Calculated properties

CaC7 (space group Cmmm, no. 65) | r²SCAN | mean atomic volume 10.5 Å³ per atom
GaSi2P (space group R3m, no. 160) | r²SCAN | mean atomic volume 20.2 Å³ per atom
Sc7La9O24 (space group P-1, no. 2) | r2SCAN, of the electrons alone, at long wavelengths | birefringence 0.050 | index of refraction 2.144
GeAs (germanium arsenide) (space group R3m, no. 160) | HSE | calculated minimum direct energy gap 1.16 eV; vs observed: GeAs (monoclinic layered, C2/m): band gap = 0.8 eV (single crystal, 77 K, scanning tunnelling spectroscopy)
NbLiB4 (space group Immm, no. 71), spin-orbit: if heavy | r²SCAN | Allen-Dynes logarithmic average frequency ω_ln (r2SCAN, any SOC correction included) 45.5 meV | defect-free London length λ_L calculated with r2SCAN, including the spin-orbit correction if any 46 nm | ξ_clean (r²SCAN, incl. spin-orbit coupling correction, if any) 595 nm | r2SCAN Fermi-surface spread of the superconducting gap Δ_k, including any spin-orbit correction 90 % | r2SCAN λ⟨ω²⟩ with spin-orbit correction where applied 1420 meV²
ilmenite-type VCuO3 (space group R-3, no. 148) | r2SCAN+U | bulk modulus 167 GPa
Cs4TeI2 (space group I4/mmm, no. 139) | r2SCAN+rVV10 | formation energy -1.53 eV/atom
Ga3Au4 (space group I-43d, no. 220) | r²SCAN | magnetization M 0.00 Bohr magnetons per atom
SnCoY (space group Pnma, no. 62), double counting: fixed, bands: r2scan, kelvin: 600 | r2SCAN+DMFT at 600 K with a fixed double counting, paramagnetic, with an assumed rate for phonons (remark: with mostly assumed scattering) | DMFT resistivity at 600 K 137 uOhm cm
chalcopyrite magnesium silicon nitride (space group I-42d, no. 122) | r²SCAN | ε_∞ 4.15 | minimum optical phonon frequency at q = 0 303 1/cm | wavenumber of the highest vibrational mode at the Brillouin zone center with TO–LO splitting 1016 1/cm
Sr3BO3P (space group P6_3/mmc, no. 194), (11-24) surface | r²SCAN | E_surf 0.90 J/m2
TiCrO3 (space group C2, no. 5), double counting: following, bands: r2scan, kelvin: 600, wavelength: 633 | r2SCAN+DMFT at 600 K with no U on the anions, paramagnetic, from the conductivity under 0.5 eV (remark: as a metal, which may be false) | ħω_p (DMFT, σ(ω) integrated from 0 to 0.5 eV) 2.06 eV
Fe4Ba2OS5 (space group Pmc2_1, no. 26), gap: HSE06 | Meep, on r2SCAN with the gap of HSE06 | reticle-induced offset in best focus between two pitches 10.4 nm | contrast for dense lines and spaces on the mask 100 %
SnSi2N2 (space group Cmc21), temperature: 300 | HSE | HSE06 κ_ph(300 K) along the crystallographic c axis from the Peierls–Boltzmann equation 61.35 W/m·K | relative increase in HSE06 κ_ph at room temperature with all elements monoisotopic 8.1 %
CoFe6Ti (space group I4/mmm, no. 139) | r²SCAN | mean atomic volume 12.0 Å³ per atom
Sn3BiTe2 (space group P-3m1, no. 164) | r2SCAN+rVV10 | principal plasma energy ratio ħω_p,mid/ħω_p,max 1 | solar-weighted absorptance of a planar surface 34 % | light transmittance τ_v of a layer of thickness 10 nm under daylight illumination 20 % | −ε_1/ε_2 at 633 nm 0.50 | reflectance R at λ = 633 nm 68 % | ΔR between polarizations at 633 nm 5 points
CuTa3O8 (space group P21/c) | r²SCAN | bulk modulus 131 GPa
InSbSi2Se6 (space group P-31c, no. 163) | r2SCAN+rVV10 | bulk modulus 30 GPa
OsTaAs (space group Pnma, no. 62), (101) surface | r2SCAN+rVV10 | E_surf 1.75 J/m2
Fe3Mn3Si2 (space group R3m, no. 160) | r²SCAN | formation energy -0.20 eV/atom
orthorhombic zinc monoantimonide (space group Pbca, no. 61) | HSE | mean atomic volume 24.7 Å³ per atom; vs observed: volume = 24.41 Å³/atom (diffraction)
CaO2 (calcium peroxide) (space group Immm, no. 71) | r²SCAN | modulus of rigidity (G) 42 GPa | E-modulus 111 GPa
AlCu7 (space group Fm-3m, no. 225) | r²SCAN | D_calc 8.32 g/cc | signed distance to the hull of all other phases (positive above) 9 meV atom⁻¹ | atomisation energy per atom 3.95 eV/atom | Fermi-level density of states 0.25 per eV per atom
Heusler LiPd2Ga (space group Fm-3m) | r²SCAN | D_calc 8.90 g/cc | signed distance to the hull of all other phases (positive above) -56 meV atom⁻¹ | atomisation energy per atom 3.85 eV/atom | Fermi-level density of states 0.44 per eV per atom